Computed values

Q: What does r2SCAN+D3(BJ) give for C₄H₈I₄Sn (space group P-42₁c) (under 3 GPa) (remark: without LO-TO splitting)?
A: The highest zone-center phonon frequency is 3192 cm-1.

Q: What does HSE06 give for InAlN2 (space group P3m1)?
A: The calculated smallest direct gap is 2.168 eV and the hole mass (harmonic mean over directions) is 0.561 m_e.
In the lab, Al0.5In0.5N (alloy, wurtzite, P63mc) shows an optical gap of 2.56 eV (film, sputtered on sapphire, degenerate n-type 10^20-10^21 cm-3, Burstein-Moss shifted).

Task: estimate the LDA result for TaPt₂Se₃Te₃ (space group Cm) (under 8 GPa).
Answer: calculated band gap 0.00 eV

Q: What does HSE12s give for AlB2 (space group P6/mmm) (+2% uniaxial strain along [11-20])?
A: The calculated band gap is 0.00 eV.

Task: estimate the PET-OMat-S (machine-learned potential) result for Rh₆Pt (space group C2/m) (ε_[010] = +1.6%, uniaxial).
Answer: volume 14.3 Å³/atom

Task: estimate the OFR2 result for Zr₂Ti₂Si₃GeTe₄ (space group C2).
Answer: density of states within about 0.4 eV of the Fermi level 0.247 states/eV per atom

Q: What does HSE06+D3 give for C₆H₅NO₃ (space group P2₁/m)?
A: The calculated band gap is 3.92 eV.

Task: estimate the rVV10 result for C₄H₁₁NO₂ (space group P2₁/c) (under 1.5 GPa) (remark: without LO-TO splitting).
Answer: highest zone-center phonon frequency 3381 cm-1

Task: estimate the r2SCAN+D3(BJ) result for HfO3 (space group Cmcm) (+0.5% biaxial strain in the (010) plane) (remark: doubtful).
Answer: hole mass (harmonic mean over directions) 3.311 m_e

Task: estimate the mBJ result for PbS (space group Cmcm).
Answer: calculated band gap 1.63 eV
When PbS (NaCl type, Fm-3m) is measured, the band gap is 0.42 eV (300 K, direct).

Task: estimate the r2SCAN+rVV10 result for MgZn2Cl6 (space group C2/m) (-0.75% biaxial strain in the (001) plane).
Answer: energy relative to the unstrained cell 0.487 meV/atom and mean in-plane stress, positive in tension -0.460 GPa

Q: What does PBEsol give for SrB6 (space group Pm-3m) (-0.75% uniaxial strain along [110])?
A: The energy relative to the unstrained cell is 0.405 meV/atom and the uniaxial stress, positive in tension is -1.643 GPa.

Task: estimate the PBEsol result for Ca5Au4Ga (space group P4/mmm) (on the lattice of Ca5Au4Mg).
Answer: calculated band gap 0.00 eV

Q: What does r²SCAN give for rock salt CdS (space group Fm-3m)?
A: The volume is 20.3 Å³/atom.
In the lab, CdS (F-43m) shows a volume of 24.81 Å³/atom (diffraction).

Task: estimate the r²SCAN result for Sn₂ZnN (space group P6₃/mmc).
Answer: bulk modulus 66 GPa

Q: What does PBEsol give for Fe4Co3Ni (space group Pmmm)?
A: The formation energy is 0.01 eV/atom.